1. SrAg2TiSe4 (I222): HSEsol theoretical electronic band gap 0.6 eV
2. cubic Li2CuAs (F-43m): HSE06 theoretical electronic band gap 1.4 eV
3. BiF3 (R-3c): HSE06 theoretical electronic band gap 4.6 eV
4. rhombohedral BiCdO3 (R3): HSE06 theoretical electronic band gap 1.8 eV
5. LiMgN (Pnma): HSE06 theoretical electronic band gap 3.5 eV [measured: LiMgN (alloy, Fm-3m): band gap 3.3 eV]
6. orthorhombic TiTcS2Br2 (Imm2): an optimally tuned hybrid with spin-orbit coupling theoretical electronic band gap 1.1 eV
7. Mg3NiO4 (Pm-3m): HSE06 theoretical electronic band gap 5.1 eV
8. AgFeCl5 (C2/m): r2SCAN+rVV10 theoretical electronic band gap 0.4 eV
9. monoclinic CuNCl (C2/m): r2SCAN+D3 theoretical electronic band gap 2.3 eV
10. Ti3PtN (Pm-3m): r²SCAN theoretical electronic band gap 0.0 eV
11. cubic Sr3NCl3 (Pm-3m): DD-RSH-CAM with spin-orbit coupling theoretical electronic band gap 3.0 eV
12. cubic LiCuO (F-43m): HSE06 theoretical electronic band gap 0.4 eV